{"formula": "CNa", "sg": "I4₁/acd, no. 142", "case": "(001) biaxial strain, ε∥ = +2.25%, ε⊥ = 0", "xc": "RPBE", "calculated Eg^dir [eV]": 3.744}
{"formula": "In2AlGaO6", "sg": "R3", "case": "at 9 GPa", "xc": "WC", "calculated Eg^dir [eV]": 2.381}
{"formula": "diamond cubic Si", "sg": "Fd-3m", "xc": "DFT (LDA)", "calculated Eg^dir [eV]": 2.527, "expt.": "smallest direct gap 3.35 eV (crystalline silicon, E0' transition)"}
{"formula": "Ge₂SbTe₅Y", "sg": "P3m1, no. 156", "case": "(0001) biaxial strain, ε∥ = +1.5%, ε⊥ = 0", "xc": "HSE06@PBE", "calculated Eg^dir [eV]": 0.855}
{"formula": "AlN₃ScY", "sg": "P3m1, no. 156", "xc": "DFT (LDA)", "calculated Eg^dir [eV]": 1.440}
{"formula": "AlB₅GaInN₈", "sg": "Pm, no. 6", "xc": "HSE06@PBE", "calculated Eg^dir [eV]": 3.979}
{"formula": "Mo₄SSe₇", "sg": "P3m1, no. 156", "xc": "PBE0@PBE", "calculated Eg^dir [eV]": 2.117}
{"formula": "BaSe", "sg": "P6₃/mmc, no. 194", "case": "under a pressure of 0.5 GPa, starting symmetry P63/mmc", "xc": "GW (G0W0@LDA)", "calculated Eg^dir [eV]": 2.871, "expt.": "BaSe (phase not stated) at ambient pressure: smallest direct gap 3.66 eV (2 K, at X)"}
{"formula": "C₈Si₇Sn", "sg": "R3m, no. 160", "xc": "TPSS", "calculated Eg^dir [eV]": 1.931}
{"formula": "MgO", "sg": "P6₃/mmc, no. 194", "xc": "HSE06@PBE", "calculated Eg^dir [eV]": 4.343, "expt.": "MgO (magnesia, Fm-3m): band gap 7.8 eV"}
{"formula": "InGa3N4", "sg": "Pmn21", "xc": "HSE06@PBE", "calculated Eg^dir [eV]": 2.183, "expt.": "In0.25Ga0.75N (alloy, wurtzite, P63mc): band gap 2.71 eV (film, spectroscopic ellipsometry)"}
{"formula": "LuO₇Si₂Y", "sg": "C2, no. 5", "xc": "DFT-PBEsol", "calculated Eg^dir [eV]": 4.712}
{"formula": "GeN₈Si₂Sn₃", "sg": "Imm2, no. 44", "xc": "DFT-PBEsol", "calculated Eg^dir [eV]": 0.860}
{"formula": "Cu2O", "sg": "Pn-3m", "case": "-0.75% biaxial strain in the (001) plane", "xc": "PBE0", "calculated Eg^dir [eV]": 2.858, "expt.": "unstrained Cu2O (Pn-3m): band gap 2.17 eV (0 K)"}
{"formula": "AlGaInScSe₆", "sg": "R3, no. 146", "xc": "DFT-PBE", "calculated Eg^dir [eV]": 0.737}
{"formula": "ITl", "sg": "Fm-3m, no. 225", "xc": "revPBE", "calculated Eg^dir [eV]": 2.607, "expt.": "ITl (Cmcm): band gap 2.8 eV"}
{"formula": "4H-CSi", "sg": "P6₃mc, no. 186", "case": "pressure: 15 GPa", "xc": "GW (G0W0@PBEsol)", "calculated Eg^dir [eV]": 4.328, "expt.": "CSi (3C, F-43m) at ambient pressure: smallest direct gap 6.0 eV (298 K)"}
{"formula": "Li₈O₆Sn", "sg": "R-3, no. 148", "case": "+2% biaxial strain parallel to (10-10)", "xc": "HSE06@PBE", "calculated Eg^dir [eV]": 5.583}
{"formula": "YBi2O4Cl", "sg": "P4/mmm", "xc": "DFT-PBEsol", "calculated Eg^dir [eV]": 1.552}
{"formula": "stibnite-type Bi₂S₃", "case": "+1.2% biaxial strain parallel to (001)", "xc": "r2SCAN+D3(BJ)", "calculated Eg^dir [eV]": 1.644, "expt.": "Bi2S3 (Pnma): smallest direct gap 1.7 eV (electrodeposited film)"}
{"formula": "CHf", "sg": "P6₃mc, no. 186", "case": "(0001) biaxial strain, ε∥ = -1.5%, ε⊥ = 0", "xc": "PBE0@PBE", "calculated Eg^dir [eV]": 2.167}
{"formula": "Ge₃N₈Si₃", "sg": "Cc, no. 9", "case": "+2.4% biaxial strain parallel to (001)", "xc": "HSE06@PBE", "calculated Eg^dir [eV]": 4.170}
{"formula": "BInNP", "sg": "R3m, no. 160", "xc": "DFT-r2SCAN", "calculated Eg^dir [eV]": 0.223}
{"formula": "beta-AlGaO₃", "sg": "C2/m, no. 12", "xc": "PBE0@PBE", "calculated Eg^dir [eV]": 5.761, "expt.": "AlGaO3 (alloy, R-3c): band gap 6.45 eV (film, XPS energy-loss onset)"}
{"formula": "defect chalcopyrite CdIn₂Te₄", "case": "-0.8% uniaxial strain parallel to [001]", "xc": "DFT-HSE06", "calculated Eg^dir [eV]": 1.582, "expt.": "unstrained CdIn2Te4 (I-4): smallest direct gap 1.25 eV (293 K, unpolarized, optical absorption)"}
{"formula": "Ge₄SSe₂Te", "sg": "Pm, no. 6", "xc": "GW (G0W0@PBE)", "calculated Eg^dir [eV]": 1.083}
{"formula": "Sc2O3", "sg": "R-3c", "case": "+1% uniaxial strain along [0001]", "xc": "DFT-HSE06", "calculated Eg^dir [eV]": 6.199, "expt.": "unstrained Sc2O3 (Ia-3): band gap 5.7 eV"}
{"formula": "wurtzite AlAs", "sg": "P63mc", "case": "+3% biaxial strain in the (0001) plane, other dimensions held", "xc": "DFT-PBEsol", "calculated Eg^dir [eV]": 1.221, "expt.": "unstrained AlAs (cubic, F-43m): smallest direct gap 2.95 eV"}
{"formula": "Bi2OTe2", "case": "sheet", "xc": "HSE06@PBE", "calculated Eg^dir [eV]": 1.364}
{"formula": "Ge5SiN8", "sg": "I-4", "case": "+1.5% biaxial strain in the (001) plane", "xc": "HSE06@PBE", "calculated Eg^dir [eV]": 3.278}
{"formula": "Mg2PI", "sg": "R3m", "case": "on the lattice of Mg2AsI", "xc": "HSE06@PBE", "calculated Eg^dir [eV]": 1.845}
{"formula": "AlB₃N₄", "sg": "Imm2, no. 44", "case": "pressure: 2 GPa", "xc": "PBE+D3(BJ)", "calculated Eg^dir [eV]": 2.958}